Computed values

- B2 MgY: PBE density 3.420 g/cm³, mean distance to the nearest neighbour 3.293 Å, lattice constant a 3.802 Å, mean distance from the Y site to its 8 nearest neighbours 3.293 Å [observed: a = 3.79 Å (CsCl type, 298 K)]
- Hf₂TiSiO₈ (space group I4̄m2, no. 119): PBEsol density 6.801 g/cm³, mean distance to the nearest neighbour 1.780 Å, lattice constant a 6.673 Å, lattice constant c 6.151 Å, mean distance from the Ti site to its 4 nearest neighbours 1.785 Å
- NiCoB (space group Fmmm): PBE density 8.150 g/cm³, mean distance to the nearest neighbour 2.125 Å, lattice constant a 4.215 Å, lattice constant b 7.020 Å, lattice constant c 7.075 Å, mean distance from the Ni site to its 15 nearest neighbours 2.464 Å
- Li₄In₂GaAs (space group R3̄m, no. 166): PBEsol density 4.843 g/cm³, mean distance to the nearest neighbour 2.730 Å, lattice constant a 4.593 Å, lattice constant c 22.64 Å, mean distance from the As site to its 8 nearest neighbours 2.752 Å
- AsSbSeTe2 (space group R3m): PBE+D3(BJ) density 6.411 g/cm³, mean distance to the nearest neighbour 2.886 Å, lattice constant a 4.069 Å, lattice constant c 28.77 Å, mean distance from the As site to its 6 nearest neighbours 2.840 Å
- Ba₂TiZrO₆ (space group P4/mmm, no. 123): PBEsol density 6.168 g/cm³, mean distance to the nearest neighbour 2.175 Å, lattice constant a 4.106 Å, lattice constant c 8.141 Å, mean distance from the Ti site to its 6 nearest neighbours 2.015 Å
- Hf₂Au (space group I4/mmm, no. 139): PBEsol density 15.54 g/cm³, mean distance to the nearest neighbour 2.936 Å, lattice constant a 3.203 Å, lattice constant c 11.54 Å, mean distance from the Au site to its 12 nearest neighbours 3.025 Å [observed: a = 3.231, c = 11.606 Å (X-ray powder diffraction)]
- SrGa₂P₂ (space group P6₃/mmc, no. 194): PBE density 4.191 g/cm³, mean distance to the nearest neighbour 2.590 Å, lattice constant a 3.942 Å, lattice constant c 17.02 Å, mean distance from the Sr site to its 6 nearest neighbours 3.063 Å
- ZrNi₆Si₆ (space group P6/mmm, no. 191): r2SCAN density 6.458 g/cm³, mean distance to the nearest neighbour 2.368 Å, lattice constant a 4.914 Å, lattice constant c 7.524 Å, mean distance from the Ni site to its 10 nearest neighbours 2.436 Å
- YScInN₃ (space group Cmmm, no. 65): PBEsol density 6.297 g/cm³, mean distance to the nearest neighbour 2.290 Å, lattice constant a 4.683 Å, lattice constant b 14.02 Å, lattice constant c 4.669 Å
- As (space group Pm-3m): PBE+D3(BJ) density 6.384 g/cm³, mean distance to the nearest neighbour 2.691 Å, lattice constant a 2.691 Å, shortest distance from As to another atom 2.691 Å [observed: As (grey, R-3m): density 5.73 g/cm³ (293 K)]
- InMnH₃ (space group R3m, no. 160): PBEsol density 7.174 g/cm³, mean distance to the nearest neighbour 1.840 Å, lattice constant a 4.730 Å, lattice constant c 6.193 Å, mean distance from the H site to its 2 nearest neighbours 1.737 Å
- YScIn₂N₄ (space group P2/m, no. 10): PBEsol density 6.922 g/cm³, mean distance to the nearest neighbour 2.300 Å
- ordered Cs₀.₅Rb₀.₅Br₄ (space group Pc, no. 7): PBE density 3.447 g/cm³, mean distance to the nearest neighbour 2.761 Å, lattice constant a 9.896 Å, lattice constant b 8.288 Å, lattice constant c 10.83 Å, β of the conventional cell 111.6 °
- ordered IrGe₀.₅Si₀.₅ (space group P2₁/m, no. 11): PBEsol density 13.63 g/cm³, mean distance to the nearest neighbour 2.432 Å, lattice constant a 5.532 Å, lattice constant b 3.414 Å, lattice constant c 6.260 Å, β of the conventional cell 90.09 °
- WTiO₄ (space group Cmmm, no. 65): PBE density 7.379 g/cm³, mean distance to the nearest neighbour 1.992 Å, lattice constant a 6.685 Å, lattice constant b 6.926 Å, lattice constant c 2.875 Å, mean distance from the Ti site to its 6 nearest neighbours 1.997 Å
- HfTa₃C₄ (space group Pmmm, no. 47): PBE density 13.89 g/cm³, mean distance to the nearest neighbour 2.244 Å, lattice constant a 3.192 Å, lattice constant b 4.507 Å, lattice constant c 6.391 Å, mean distance from the Hf site to its 6 nearest neighbours 2.273 Å
- ordered HgS₀.₅Se₀.₅ (space group R3m, no. 160): PBEsol density 7.832 g/cm³, mean distance to the nearest neighbour 2.572 Å, lattice constant a 4.247 Å, lattice constant c 20.86 Å, mean distance from the Hg site to its 4 nearest neighbours 2.604 Å
- Cd2HgS2Se (space group P3m1): PBE density 5.698 g/cm³, mean distance to the nearest neighbour 2.596 Å, lattice constant a 4.275 Å, lattice constant c 10.47 Å, mean distance from the Hg site to its 4 nearest neighbours 2.607 Å
- half-Heusler ScPtSb (space group F-43m): LDA density 9.736 g/cm³, mean distance to the nearest neighbour 2.716 Å, lattice constant a 6.273 Å, mean distance from the Pt site to its 8 nearest neighbours 2.716 Å [observed: a = 6.312 Å (powder)]
- WSTe (space group P1): PBE+D3(BJ) density 8.860 g/cm³, mean distance to the nearest neighbour 2.510 Å, lattice constant a 6.606 Å, lattice constant b 6.632 Å, lattice constant c 7.752 Å
- TiCr₂Ga₆ (space group C222, no. 21): PBE density 6.598 g/cm³, mean distance to the nearest neighbour 2.638 Å, lattice constant a 4.960 Å, lattice constant b 8.577 Å, lattice constant c 6.746 Å, mean distance from the Ga site to its first shell of neighbours 2.904 Å
- Ru₂CoPdSi₈ (space group P2/m, no. 10): LDA density 5.741 g/cm³, mean distance to the nearest neighbour 2.340 Å, lattice constant a 6.873 Å, lattice constant b 3.805 Å, lattice constant c 7.021 Å, β of the conventional cell 111.1 °
- LiH₂OCl (space group Cmcm, no. 63): PBEsol density 1.871 g/cm³, mean distance to the nearest neighbour 1.421 Å, lattice constant a 7.559 Å, lattice constant b 7.551 Å, lattice constant c 7.515 Å, mean distance from the Cl site to its 2 nearest neighbours 2.107 Å [observed: a = 7.626, b = 7.711, c = 7.659 Å (173 K, diffraction, on the paper's own axes); LiH2OCl (phase not stated): density 1.8 g/cm³]